Al2GaSb3 (I-4m2) by PBE+D3(BJ) -> Hill shear modulus 30.19 GPa, E_Hill 76.18 GPa, elastic stiffness c11 97.48 GPa, elastic stiffness c12 23.40 GPa, elastic stiffness c13 39.12 GPa
VTaO4 (Cmmm), +0.8% (001) biaxial strain by PBE -> magnetization M 0.33 μB/atom
PbAu2Sb2 (Cmcm) by PBE -> unit-cell parameter a 3.913 Å, lattice parameter b 12.59 Å, lattice parameter c 13.02 Å, ρ 8.747 g/cm^3, nearest-neighbor distance averaged over all atoms 2.662 Å
ordered Mg0.5Zn0.5O (Cm), Cm ordered phase, 50% dissimilar pairs by PBEsol -> E_f -2.10 eV/atom
Ba2SbVO6 (P4/mmm) by PET-OMat-S (machine-learned potential) (remark: without LO-TO splitting) -> highest phonon wavenumber at q = 0 (without LO–TO splitting) 580 cm-1
fluorite-type platinum dialuminide (Fm-3m) by PBE -> volume per atom 17.5 Å^3/atom [lab value: volume = 17.20 Å³/atom (diffraction)]
AlInScN3 (P3m1) by AM05 -> theoretical electronic band gap 0.93 eV
SnSi2O6 (C222) by RPBE -> volume per atom 16.7 Å^3/atom
B11 AgTi by PBE -> DOS near E_F (about ±0.2 eV) 0.610 states/eV per atom
CaB2SnO6 (R-3) by PBEsol -> lowest zone-centre optic mode frequency (negative when imaginary) 164.0 cm-1, average electronic part of the relative permittivity 3.327, static refractive index n(0) averaged over directions 1.824, birefringence (n_e − n_o) -0.145 [lab value: refractive index = 1.66 (nordenskiöldine, at 589 nm, along c), size of the birefringence = 0.118 (nordenskioldine)]
GeSnS2 (P4mm) by HSE06@PBE -> theoretical electronic band gap 0.64 eV
L12 Co3Ti, -1% (110) biaxial strain by PBE (remark: doubtful) -> magnetization M 0.62 μB/atom
TaTiPb2O6 (I4/m), using the Ca2TiTaO6 cell parameters by PBE -> DOS near E_F (about ±0.2 eV) 0.270 states/eV per atom
hexagonal diamond silicon (P63/mmc), (0001) in-plane biaxial strain of +3.6%, no out-of-plane cell relaxation by r2SCAN -> theoretical electronic band gap 0.61 eV [lab value: unstrained Si (4-layer polytype, P63/mmc): band gap = 1.2 eV (optical transmission)]
TiO2 (P42/nmc), at 2 GPa by PBEsol -> theoretical lowest direct band-gap energy E_dir 2.489 eV [lab value: TiO2 (anatase, I41/amd) at ambient pressure: smallest direct gap = 3.5 eV]
Ti2N2O (Cmc21) by PW91 (remark: doubtful: it includes the strain energy of another functional's geometry) -> E_f -1.85 eV/atom